Simulation summary

r²SCAN+rVV10 gives Au2Cu in C2/m a volume of 15.3 A^3/atom.
BEEF-vdW gives SnCu in P6/mmm a volume of 20.5 A^3/atom. As measured, SnCu (P63/mmc) has a volume of 19.33 Å³/atom (diffraction).
SOGGA predicts that As4Cd3HgSb4 in R3m has a volume of 23.9 A^3/atom.
MS0 predicts that Cd2S3TeZn2 in P3m1 has a volume of 24.7 A^3/atom.
PET-OMat-S (machine-learned potential) gives lanthanum yttrium oxide in Imma a volume of 15.7 A^3/atom.
PET-OMat-S+D3(BJ) (machine-learned potential) predicts that N9Sb in R-3 (external pressure of 6 GPa) has a volume of 12.1 A^3/atom.
r2SCAN gives intermetallic AgCuZn4 in P4/mmm a volume of 16.6 A^3/atom.
HSE06 predicts that sodium telluride (NaTe) in R3m has a volume of 32.5 A^3/atom.
vdW-DF2 predicts that Cd2PoSe in I-42d has a volume of 37.4 A^3/atom.
PBEsol predicts that NaHS in I4/m (+1.2% biaxial strain in the (001) plane) has a volume of 16.9 A^3/atom.
r2SCAN predicts that Rb3InI4 in Cmmm has a volume of 48.7 A^3/atom.
r2SCAN gives gold gallium boride (Au3Ga2B) in Pmm2 a volume of 16.3 A^3/atom.
GFN1-xTB (tight binding) gives Al2AsGaInP3 in Amm2 a volume of 22.8 A^3/atom.
PBEsol gives calcium titanate in Imma a volume of 11.1 A^3/atom. Measurements on CaTiO3 (Pnma) find a volume of 11.17 Å³/atom (298 K, diffraction).
PBEsol predicts that zinc-blende SnC in F-43m has a volume of 15.9 A^3/atom.
AM05 predicts that Al4As3GaN2 in R3m has a volume of 17.5 A^3/atom.
r²SCAN+SOC predicts that Al2In4N5P in P3m1 has a volume of 15.4 A^3/atom.
r2SCAN gives HfTaN2 in P63/mmc a volume of 11.0 A^3/atom.
r²SCAN+rVV10 gives intermetallic CaMg2Ag4 in I4/mmm a volume of 20.0 A^3/atom.
PBEsol predicts that AsCsMg2NaSb in Imm2 has a volume of 31.0 A^3/atom.
rev-vdW-DF2 predicts that intermetallic Ba2CuAg in R3m has a volume of 38.4 A^3/atom.
LDA gives intermetallic BaZn2Ni in R-3m a volume of 20.9 A^3/atom.
r²SCAN+D3(BJ) gives MgSeTe4Zn4 in Imm2 a volume of 27.8 A^3/atom.
rVV10 predicts that Hf2S2Se4Sn in C2 has a volume of 25.5 A^3/atom.
PBEsol gives S2SeSn4Te in P4mm a volume of 26.5 A^3/atom.
PBEsol gives AlCu2GaS2Se2 in P1 a volume of 19.7 A^3/atom.
PBEsol gives BiCuOTe in P4/nmm (uniaxially strained by -1.5% along [100]) a volume of 18.9 A^3/atom.
Stillinger-Weber (force field) predicts that CdSe2Te2Zn3 in Cm has a volume of 26.8 A^3/atom.
PET-MAD-S 1.6 (machine-learned potential) gives ordered Sc0.5Al0.5N in P-4m2 (external pressure of 1.5 GPa) a volume of 12.3 A^3/atom.
rVV10 gives manganese vanadium selenide (MnV3Se8) in P-3m1 a volume of 21.1 A^3/atom.
r²SCAN+SOC gives ordered Zr0.25Ti0.75N in Pmmm a volume of 10.2 A^3/atom.
PBEsol gives Ti4WIn3 in P4/mmm a volume of 17.9 A^3/atom.